Computed values

formula & space group & system & observed & theory & remark & result \\
\hline
ScIn2AuO6 & P-1 & - & - & r2SCAN meta-GGA & - & low-frequency dielectric constant 18.6 \\
monoclinic Al$_3$Ga$_2$O$_8$ & C2/m & +1% (010) biaxial strain & - & GGA-PBEsol & - & lowest zone-centre optic mode frequency (negative when imaginary) 155.9 cm-1 \\
cubic AuGaTi & F-43m & - & - & DFT-LDA & - & V/N 17.8 Å³/atom \\
trigonal CoCu$_2$ & P-3m1 & - & - & HSE06 hybrid DFT & - & V/N 12.0 Å³/atom \\
GaAl2N3 & P-3m1 & +3.6% shear strain between [0001] and [1-100] & GaAl2N3 (alloy, P63mc): band gap 4.87 eV (film, optical transmittance and reflectance) & DFT-LDA & - & calculated E$_{gap}$ 2.46 eV \\
HgZnSTe & R3m & - & - & r2SCAN+D3(BJ) & doubtful: it includes the strain energy of another functional's geometry & formation energy from the elements -0.39 eV per atom \\
hexagonal B$_4$TiY & P6/mmm & - & - & PET-OMat-S (machine-learned potential) & - & bulk modulus B 191 GPa \\
monoclinic Sc$_4$Se$_5$Te & C2 & - & - & GGA-PBEsol & doubtful & average ε$_∞$ 11.81; directionally averaged long-wavelength refractive index 3.436 \\
monoclinic potassium thiotellurite & Cc & - & - & r2SCAN meta-GGA & - & bulk modulus B 15 GPa \\
hexagonal GeTa & P-6m2 & - & - & r2SCAN meta-GGA & - & ρ$_{calc}$ 12.53 g/cm^3; mean nearest-neighbour (NN) spacing 2.706 Å; unit-cell edge length a 3.088 Å; cell length c 4.070 Å; mean bond length between the Ge site and its 6 nearest neighbours 2.706 Å \\
hexagonal ScTi$_2$Zn$_6$ & P6/mmm & - & - & GGA-PBEsol & without LO-TO splitting & top zone-centre optical mode 261 cm-1 \\
orthorhombic HRhS$_2$ & Pmn2$_1$ & - & - & HSE06+D3 & without LO-TO splitting & top zone-centre optical mode 2674 cm-1 \\
hexagonal IrRbTe$_2$ & P6$_3$/mmc & - & - & r2SCAN meta-GGA & - & lowest zone-centre optic mode frequency (negative when imaginary) 24.47 cm-1; average ε$_∞$ 10.66; directionally averaged long-wavelength refractive index 3.265 \\
monoclinic Br$_2$ClHRb$_4$ & P2/m & - & - & optB88-vdW & - & lowest zone-centre optic mode frequency (negative when imaginary) 34.54 cm-1 \\
33R-silicon carbide & - & - & SiC (P3m1): volume 10.35 Å³/atom (diffraction) & GGA-PBEsol & - & V/N 10.3 Å³/atom \\
orthorhombic Au$_2$GeSSe$_2$ & Cmc2$_1$ & - & - & PET-OMat-S (machine-learned potential) & doubtful: it relaxed to a cell whose proportions differ from the given one's by over 8%; without LO-TO splitting & top zone-centre optical mode 359 cm-1 \\
rhombohedral HO$_2$Ta & R3m & - & - & rVV10 & - & lowest zone-centre optic mode frequency (negative when imaginary) 356.7 cm-1 \\
monoclinic C$_4$CaN$_4$PbS$_4$ & C2 & - & - & GGA-PBEsol & without LO-TO splitting & top zone-centre optical mode 2036 cm-1 \\
tetragonal InLuO$_8$V$_2$ & I-4m2 & - & - & B3LYP+SOC & doubtful: the cell and its end members may not have kept one structure & enthalpy of mixing ΔH$_{mix}$ from the I41/amd end members LuVO$_4$ and InVO$_4$ 8.414 meV/atom \\
InGa3PAs3 & P3m1 & - & - & revPBE0 & - & calculated lowest direct band-gap energy E$_{dir}$ 1.504 eV \\
monoclinic BaCdSn$_2$Te$_4$ & P2/m & using the BaSrSn$_2$Te$_4$ cell parameters & - & HISS+SOC & doubtful: so small a gap may close between the k-points & calculated E$_{gap}$ 0.02 eV \\
YScInN3 & P3m1 & -1% biaxial strain in the (0001) plane & - & GGA-PBEsol & - & energy difference ΔE with respect to the unstrained lattice 3.488 meV/atom; average of the two in-plane principal stresses (tension taken as positive) -4.262 GPa \\
trigonal AgCl$_3$Mg & P-31m & - & - & r2SCAN-L & - & formation energy from the elements -1.46 eV per atom \\
Al3GaSnAs2Se & Cm & - & - & r2SCAN meta-GGA & - & formation energy from the elements -0.42 eV per atom \\
CsNbO3 & R3m & - & - & HSE06 hybrid DFT & - & ρ$_{calc}$ 5.885 g/cm^3; mean nearest-neighbour (NN) spacing 2.052 Å; unit-cell edge length a 6.003 Å; cell length c 7.427 Å; mean bond length between the Cs site and its 12 nearest neighbours 3.019 Å \\
CuAl5 & I4/mcm & - & - & PET-MAD-S 1.6 (machine-learned potential) & - & formation energy from the elements -0.04 eV per atom \\
hexagonal AsBMg$_3$O$_3$ & P6$_3$/mmc & - & - & LMBJ & - & m$_e$* 0.21 m₀ \\
trigonal PtSe$_6$TiZr & P312 & - & - & vdW-DF2 & - & hole conductivity effective mass (directional harmonic mean) 0.367 m₀ \\
cubic Al$_4$Bi$_3$Sb & P-43m & - & - & HSE12s & - & C$_{44}$ 37.03 GPa; VRH Poisson's ratio 0.252; polycrystalline longitudinal elastic wave velocity v$_l$ 3.928 km/s; transverse acoustic velocity v$_T$ in polycrystalline form 2.263 km/s; Debye temperature from elastic wave velocities 237.5 K \\
tetragonal palladium silicide & P4/nmm & - & - & rSCAN & - & electronic density of states near the Fermi level (within about 0.2 eV) 0.128 states/eV per atom; total energy with respect to the P-62m structure 65.54 meV/atom \\
SrLa2Te2F4 & I4/mmm & - & - & SevenNet-0+D3(BJ) (machine-learned potential) & - & Hill shear modulus 27.49 GPa; Young's modulus E in the Hill approximation 71.68 GPa; C$_{11}$ 108.9 GPa; C$_{12}$ 50.86 GPa; C$_{13}$ 41.88 GPa; C$_{33}$ 74.06 GPa \\
rhombohedral lithium zinc nitride & R3m & - & LiZnN (F-43m): formation enthalpy -137 kJ/mol (powder, high-temperature oxide melt drop solution calorimetry) & GGA-PBEsol & - & formation energy from the elements -0.22 eV per atom \\